| Crystal | Space group | Method | Result | experimental value |
|---|---|---|---|---|
| ZnGaAlO4 | Imma | GGA-PBEsol | density 5.394 g/cc; mean nearest-neighbor separation 1.937 Å; unit-cell edge length a 5.774 Å; b-axis length 5.849 Å; lattice constant c 8.243 Å; mean separation ⟨d⟩ between gallium and its 6 closest neighbors 1.988 Å | - |
| AlN2Sc | C2/m | LDA | density 4.330 g/cc; mean nearest-neighbor separation 2.068 Å; unit-cell edge length a 13.25 Å; b-axis length 2.990 Å; lattice constant c 5.957 Å; β (conventional cell) 103.1 deg | - |
| germanium disulphide | Fdd2 | GGA-PBE | density 2.576 g/cc; mean nearest-neighbor separation 2.247 Å; unit-cell edge length a 11.12 Å; b-axis length 22.98 Å; lattice constant c 8.281 Å; mean separation ⟨d⟩ between sulfur and its 2 closest neighbors 2.250 Å | density = 2.942 g/cm³ (orthorhombic, 287 K), a = 11.66, b = 22.34, c = 6.86 Å (diffraction, on the paper's own axes) |
| CoCu3Ni2Rh2 | Fmm2 | GGA-PBE | density 9.695 g/cc; mean nearest-neighbor separation 2.552 Å; unit-cell edge length a 5.254 Å; b-axis length 8.445 Å; lattice constant c 8.844 Å; mean separation ⟨d⟩ between cobalt and its 12 closest neighbors 2.582 Å | - |
| B3Co2Hf3Ru | Amm2 | GGA-PBEsol | density 12.21 g/cc; mean nearest-neighbor separation 2.318 Å; unit-cell edge length a 3.244 Å; b-axis length 10.60 Å; lattice constant c 6.222 Å; mean separation ⟨d⟩ between ruthenium and its 12 closest neighbors 2.578 Å | - |
| AlGaN5Sc2Y | Cm | GGA-PBEsol | density 5.186 g/cc; mean nearest-neighbor separation 2.104 Å; unit-cell edge length a 10.31 Å; b-axis length 3.119 Å; lattice constant c 7.728 Å; β (conventional cell) 117.1 deg | - |
| Nb2S6SeTeW2 | Pm | PBE+D3(BJ) | density 6.881 g/cc; mean nearest-neighbor separation 2.453 Å; unit-cell edge length a 5.689 Å; b-axis length 3.290 Å; lattice constant c 12.28 Å; β (conventional cell) 90.11 deg | - |
| Si3Sn5 | P-43m | GGA-PBEsol | density 4.886 g/cc; mean nearest-neighbor separation 2.639 Å; unit-cell edge length a 6.130 Å; mean separation ⟨d⟩ between silicon and its 4 closest neighbors 2.621 Å; mean separation ⟨d⟩ between tin and its 4 closest neighbors 2.677 Å | - |
| Al2RhRu | P4/mmm | r²SCAN | density 8.118 g/cc; mean nearest-neighbor separation 2.578 Å; mean separation ⟨d⟩ between rhodium and its 8 closest neighbors 2.578 Å; mean separation ⟨d⟩ between ruthenium and its 8 closest neighbors 2.578 Å | - |
| InTe5Tl | I-4 | GGA-PBEsol | density 6.839 g/cc; mean nearest-neighbor separation 2.861 Å; unit-cell edge length a 7.964 Å; lattice constant c 7.327 Å; mean separation ⟨d⟩ between indium and its 4 closest neighbors 2.827 Å; mean separation ⟨d⟩ between thallium and its 4 closest neighbors 2.887 Å | - |
| GePt6Si3 | C2/m | GGA-PBEsol | density 14.50 g/cc; mean nearest-neighbor separation 2.487 Å; unit-cell edge length a 12.08 Å; b-axis length 3.349 Å; lattice constant c 7.515 Å; β (conventional cell) 90.61 deg | - |
| B3GaIn2N3P3 | P31m | GGA-PBE | density 4.824 g/cc; mean nearest-neighbor separation 1.815 Å; unit-cell edge length a 5.752 Å; lattice constant c 5.607 Å; mean separation ⟨d⟩ between indium and its 3 closest neighbors 2.169 Å | - |
| Cd3HgTe4 | P-43m | GGA-PBE | density 5.977 g/cc; mean nearest-neighbor separation 2.868 Å; unit-cell edge length a 6.628 Å; mean separation ⟨d⟩ between mercury and its 4 closest neighbors 2.880 Å; mean separation ⟨d⟩ between cadmium and its 4 closest neighbors 2.867 Å | - |
| K3Pd6RbTe8 | C2 | GGA-PBE | density 5.399 g/cc; mean nearest-neighbor separation 2.910 Å; unit-cell edge length a 6.876 Å; b-axis length 28.16 Å; lattice constant c 6.817 Å; β (conventional cell) 119.8 deg | - |
| Cr3Te6V | R-3 | GGA-PBE | density 6.405 g/cc; mean nearest-neighbor separation 2.735 Å; unit-cell edge length a 6.930 Å; lattice constant c 18.18 Å; mean separation ⟨d⟩ between vanadium and its 6 closest neighbors 2.758 Å; mean separation ⟨d⟩ between chromium and its 6 closest neighbors 2.745 Å | - |
| hexagonal dipalladium silicide | - | GGA-PBEsol | density 9.589 g/cc; mean nearest-neighbor separation 2.456 Å; unit-cell edge length a 6.469 Å; lattice constant c 3.454 Å; mean separation ⟨d⟩ between silicon and its 9 closest neighbors 2.530 Å | density = 9.59 g/cm³, a = 6.49, c = 3.43 Å (C22) |
| Al12As2P9Sb | Cm | r²SCAN | density 2.809 g/cc; mean nearest-neighbor separation 2.386 Å; unit-cell edge length a 6.812 Å; b-axis length 11.80 Å; lattice constant c 13.06 Å; β (conventional cell) 100.0 deg | - |
| Mg3STe2 | C2/m | r²SCAN | density 4.278 g/cc; mean nearest-neighbor separation 2.778 Å; unit-cell edge length a 20.95 Å; b-axis length 4.037 Å; lattice constant c 7.007 Å; β (conventional cell) 109.4 deg | - |
| AlGaO3 | R-3c | GGA-PBEsol | density 5.208 g/cc; mean nearest-neighbor separation 1.843 Å; unit-cell edge length a 4.951 Å; lattice constant c 13.04 Å; mean separation ⟨d⟩ between gallium and its 3 closest neighbors 1.826 Å | - |